Calculated properties

- NbWCo6 (P-6m2): DFT (LDA) density of states within about 0.2 eV of the Fermi level 0.957 states/eV per atom
- YScInN3 (P3m1): DFT-r2SCAN lowest optical phonon at the zone centre (negative if imaginary) 106.4 cm⁻¹
- HfSnSe2Te2 (P-6m2), under 3 GPa: DFT-PBE density of states within about 0.2 eV of the Fermi level 0.390 states/eV per atom
- GaAlN2 (R3m): DFT-PBEsol (remark: without LO-TO splitting) highest zone-center phonon frequency 707 cm-1
- NbW2CN2 (P-6m2): DFT-PBEsol resistivity times mean free path, ρλ (along c) 12.66 10⁻¹⁶ Ω m²
- RbLaHfZrO6 (Cm): SevenNet-l3i5 (machine-learned potential) volume 15 Å³/atom
- In4TeSeS2 (P3m1): MACE-MPA-0+D3(BJ) (machine-learned potential) elastic constant C44 8.99 GPa, Poisson's ratio (Hill average) 0.256
- Sr3ZrTi2O9 (P4/mmm), ε_biax = +1% in the (110) plane: MACE-MPA-0 (machine-learned potential) energy relative to the unstrained cell 2.591 meV/atom, mean in-plane stress, positive in tension 3.101 GPa
- Nb2TiVO8 (Cm): DFT-r2SCAN density of states within about 0.4 eV of the Fermi level 0.235 states/eV per atom, spin polarisation near the Fermi level 52.05 %, largest spin moment on one atom 1.353 μB
- ordered TiTa0.5Nb0.5Co4 (R3m), under 5 GPa: DFT-PBEsol density of states within about 0.4 eV of the Fermi level 1.377 states/eV per atom
- ordered YIn0.5Ga0.5O3 (P-6m2), under 3 GPa: HSE06@PBE calculated smallest direct gap 4.092 eV
- h-boron nitride: GW (G0W0 from PBEsol) calculated smallest direct gap 5.121 eV; vs measured: BN (hexagonal (h-BN), P63/mmc): smallest direct gap 6.45 eV (film, doped, 300 K, photocurrent excitation spectroscopy)